Computed values

## MgCd$_2$ZnS$_2$O$_2$ in Amm2, No. 38
MACE-MPA-0 (machine-learned potential) results
volume per atom: 20 Å3/atom

## Fe$_2$SeTe in P$\bar{6}$m2, No. 187, (11$\bar{2}$0) face, 5.8 Å film
PW91 results
workfunction: 4.5 eV

## Al$_6$GaBP$_8$ in I$\bar{4}$m2, No. 119, neutral Al-on-P antisite (next to 1 B), 32-atom cell, from the pure elements
MACE-MPA-0 (machine-learned potential) results
E$_{form}$: 2.0 eV

## dibismuth tritelluride in R$\bar{3}$m, No. 166, nanosheet, 3 layers
HSE06@PBE results
ionization potential (IP): 5.0 eV
observed: Bi2Te3 (R-3m): ionisation energy 5.3 eV (photoemission threshold)

## InAl2P3 in P3m1, (11-20) surface, 4.0 Å film
HSEsol results
theoretical lowest direct band-gap energy E$_{dir}$: 2.955 eV

## Ga$_5$AlN$_6$ in R3, No. 146, Ge-on-Ga substitution (site 3 of 3), 1 in 10
PBEsol+D3(BJ) results
theoretical largest gap near E$_F$: 1.820 eV
theoretical occupied-unoccupied gap: 0.000 eV

## Na$_2$TaNbO$_6$ in P4/m, No. 83
hybrid DFT (HSE06) results
theoretical band gap E$_g$: 3.3 eV

## 24R-SiC in R3m, Al substituting for Si (site 8 of 8), 12.5% Al
DFT-PBEsol results
lattice parameter a: 3.083 Å
c-axis length: 61.46 Å
avg. dopant–NN distance (4 neighbors): 1.994 Å
relative change in volume per atom: 2.012 %

## Li3Mg3Hg2 in P-6m2, neutral Mg-on-Li antisite, 24-atom cell, from the pure elements
DFT-PBEsol results
E$_{form}$: 0.1 eV

## TiBiAl$_2$O$_6$ in R3, No. 146
optB88-vdW results
density of states N(E) averaged over approximately E$_F$ ± 0.4 eV: 0.353 states/eV per atom
DOS spin polarization near E$_F$: 94.67 %
largest atomic spin magnetic moment: 0.828 μB

## TiNbSi$_2$ in Immm, No. 71
PET-OMat-S (machine-learned potential) results
lowest optical phonon frequency at Γ (imaginary shown as negative): 60.16 1/cm

## Cu$_3$Sn in P6$_3$/mmc, No. 194, (0001) face, 8.5 Å film
DFT (r2SCAN) results
γ$_{surf}$: 1.0 J m-2

## L10 PdAu in P4/mmm
PET-OMAD-S (machine-learned potential) results
Voigt–Reuss–Hill shear modulus: 36.52 GPa
Young's modulus (Voigt–Reuss–Hill average): 102.5 GPa
mixing energy relative to Pd and Au in the Fm$\bar{3}$m structure: -85.65 meV/atom
VRH Poisson's ratio: 0.404
longitudinal sound speed in the polycrystalline material: 3.751 km s⁻¹
speed of sound (shear waves, polycrystal): 1.508 km s⁻¹

## CdZnTe2, (110) film, about 9 Å thick, with Se for the outermost Te
PBE+D3(BJ) results
theoretical band gap E$_g$: 1.3 eV

## gallium(III) phosphate in I$\bar{4}$, No. 82
DFT-PBEsol results
volume per atom: 15 Å3/atom
observed: GaPO4 (P3121): volume 12.74 Å³/atom (293 K, diffraction)

## In2AlPAs2 in Cm, (010) surface, 8.4 Å film
PBE0@PBE results
ionization potential (IP): 5.9 eV

## Li$_3$SrGaTe$_4$ in P$\bar{4}$3m, No. 215, Hg-on-Ga substitution, 1 in 4
DFT-PBEsol results
theoretical largest gap near E$_F$: 0.934 eV
theoretical occupied-unoccupied gap: 0.000 eV

## Ag$_2$InGaSe$_4$ in I$\bar{4}$, No. 82, (100) face, 6.0 Å film
HSE06@PBE results
theoretical band gap E$_g$: 1.5 eV
observed: bulk AgGa0.5In0.5Se2 (alloy, I-42d): band gap 1.4 eV (optical transmission edge)

## RuCoSi2 in P21, (001) surface, 13.7 Å film
DFT-PBE results
workfunction: 4.6 eV

## B2 NiMn, neutral vacant Mn site, 32-atom cell, Ni-rich
PET-OMat-S (machine-learned potential) results
E$_{form}$: 1.4 eV

## NiCuAl$_2$ in P4/mmm, No. 123
DFT-PBE results
lattice parameter a: 2.910 Å
c-axis length: 5.979 Å
calculated density: 5.779 g/cm³
mean nearest-neighbor separation: 2.523 Å
smallest interatomic separation: 2.503 Å

## Al2NP in P3m1, (11-20) surface, 6.9 Å film
DFT (r2SCAN) results
ionization potential (IP): 5.5 eV

## GaAlS$_3$ in C2/m, No. 12, neutral Al self-interstitial, 30-atom cell, from the pure elements
SevenNet-l3i5+D3(BJ) (machine-learned potential) results
E$_{form}$: 0.9 eV

## Ca$_6$Ge$_2$SO in C2/m, No. 12
DFT-PBEsol results
directional harmonic mean hole mass ⟨1/m$_h$*⟩⁻¹: 0.170 m₀
Voigt–Reuss–Hill shear modulus: 23.74 GPa
Young's modulus (Voigt–Reuss–Hill average): 61.53 GPa
highest Γ-point phonon frequency of the simulation cell: 343.1 1/cm
VRH Poisson's ratio: 0.296
longitudinal sound speed in the polycrystalline material: 5.195 km s⁻¹